{"compound": "ZrAuAl2", "space_group": "#123", "method": "LDA", "volume [Å3/atom]": 17}
{"compound": "PtAu2", "space_group": "P-3m1", "method": "LDA", "volume [Å3/atom]": 16}
{"compound": "rhombohedral Sb", "method": "HSE12", "volume [Å3/atom]": 31, "experiment": "volume = 30.20 Å³/atom (diffraction)"}
{"compound": "Zr3Ru", "space_group": "Immm", "method": "PET-MAD-S 1.6 (machine-learned potential)", "volume [Å3/atom]": 20}
{"compound": "LiSbSe2", "space_group": "#166", "method": "PBEsol", "volume [Å3/atom]": 22}
{"compound": "RbIBr2", "space_group": "#166", "method": "PET-OMAD-S+D3(BJ) (machine-learned potential)", "volume [Å3/atom]": 33}
{"compound": "Ba2SrAs2O8", "space_group": "#166", "method": "PBEsol", "volume [Å3/atom]": 15}
{"compound": "MnCo", "space_group": "#51", "system": "pressurized to 8 GPa", "method": "PBEsol", "volume [Å3/atom]": 10}